{"compound": "Mo12CoPtAl2", "space_group": "Fm-3", "method": "DFT-PBE", "net magnetization [μB per atom]": 0.0}
{"compound": "MnAu2Al", "space_group": "Fm-3m", "method": "PW91", "net magnetization [μB per atom]": 1.0, "lab value": "saturation moment per atom = 1.05 μB (L21, spontaneous magnetisation at 4.2 or 5 K)"}
{"compound": "GdS", "space_group": "Fm-3m", "system": "(110) surface, 9.8 Å film", "method": "PBE+D4+U", "remark": "not the ground state", "net magnetization [μB per atom]": 3.7}
{"compound": "Cu3Au-type MnNi3", "system": "(111) surface, film 8.1 angstroms in thickness", "method": "DFT-PBEsol", "net magnetization [μB per atom]": 1.3}
{"compound": "Fe2Ni", "space_group": "Cmme", "system": "(110) surface, 3.5 Å film", "method": "DFT-PBEsol", "net magnetization [μB per atom]": 2.1}
{"compound": "VMoO5", "space_group": "P4/n", "method": "DFT-HSE06", "net magnetization [μB per atom]": 0.1}
{"compound": "CsCl-type CoFe", "system": "(110) surface, film 10.0 angstroms in thickness", "method": "DFT-PBE", "net magnetization [μB per atom]": 2.3}
{"compound": "TiWNi2", "space_group": "P4/mmm", "system": "(110) surface, film 7.5 angstroms in thickness", "method": "r²SCAN+rVV10", "net magnetization [μB per atom]": 0.2}
{"compound": "RuCo", "space_group": "P-3m1", "system": "(10-10) surface, film 6.9 angstroms in thickness", "method": "DFT-PBEsol", "net magnetization [μB per atom]": 0.8}
{"compound": "rhombohedral CrCl3", "space_group": "R-3", "method": "LDA+U", "net magnetization [μB per atom]": 0.8, "lab value": "saturation moment per atom = 0.75 μB (rhombohedral low-temperature phase, in a saturating field, 2 K, magnetization)"}
{"compound": "Rh3CoNi2", "space_group": "R32", "method": "DFT-PBEsol", "net magnetization [μB per atom]": 0.9}
{"compound": "Co3CuAg2Sn2", "space_group": "Pmm2", "method": "DFT-PBEsol", "net magnetization [μB per atom]": 0.4}